With DFT-PBEsol, we obtain for CaMgOS (Pm) (ordered, space group Pm, 67% unlike pairs) (remark: doubtful: the cells may differ in a second way, such as a distortion that only some of them made, so their differences needn't come from the stated change) a V/N of 17.2 A^3/atom.

Calculations on In2TeSe (P-6m2) with r2SCAN+D3(BJ) yield a V/N of 32.8 A^3/atom.

Calculations on MoReS4 (R3m) (at a pressure of 6 GPa) with rev-vdW-DF2 yield a V/N of 16.1 A^3/atom.

With DFT-PBE, we obtain for Mg3HgO4 (Cmmm) ((100) biaxial strain, ε = -2.25%) a V/N of 10.8 A^3/atom.

With GFN1-xTB (tight binding), we obtain for SiGe15 (P3m1) a V/N of 24.2 A^3/atom.

Calculations on FeNiB2 (Amm2) with DFT-PBEsol yield a V/N of 7.8 A^3/atom.

With PBE+U, we obtain for LuCo7O12 (Immm) a V/N of 9.1 A^3/atom.

Calculations on NaSnP (P6_3mc) with r2SCAN+D3(BJ) yield a V/N of 24.9 A^3/atom.

Calculations on SiSn (Fm-3m) with optB88-vdW yield a V/N of 23.8 A^3/atom.

With DFT-PBE, we obtain for Mo (Im-3m) a V/N of 15.9 A^3/atom. When it is measured, the volume is 15.59 Å³/atom (diffraction).

Calculations on α-Si3N4 ((11-20) biaxial strain, ε = +1%) with MACE-MPA-0 (machine-learned potential) yield a V/N of 10.8 A^3/atom. Experimentally, unstrained Si3N4 (P31c) has a volume of 10.49 Å³/atom (diffraction).

With PBE+D3(BJ), we obtain for Ga2AlAs3 (R3) a V/N of 23.3 A^3/atom.

With DFT-PBE, we obtain for K2TlVF6 (Fm-3m) a V/N of 19.2 A^3/atom.

With DFT-PBE, we obtain for ZrTiS4 (P-4m2) a V/N of 19.6 A^3/atom.

Calculations on LaYAlGaO6 (R3) ((0001) biaxial strain, ε = +1.5%) with SevenNet-0+D3(BJ) (machine-learned potential) yield a V/N of 11.3 A^3/atom.

With MACE-MPA-0 (machine-learned potential), we obtain for ScGaN2 (R-3m) a V/N of 10.5 A^3/atom.